Simulation summary

Compound & Space group & Theory & Volume [Å³/atom] & measured \\
\hline
tetragonal SrSi₂ & - & DFT (r2SCAN) & 22.8 & volume = 22.63 Å³/atom (diffraction) \\
fluorite-type SrCl₂ & - & PBE+D3(BJ) & 28.0 & volume = 28.30 Å³/atom (diffraction) \\
TiSiC₂ & P-4m2 & DFT (PBE) & 11.9 & - \\
rock-salt TiC & - & vdW-DF-cx & 10.0 & volume = 10.13 Å³/atom (diffraction) \\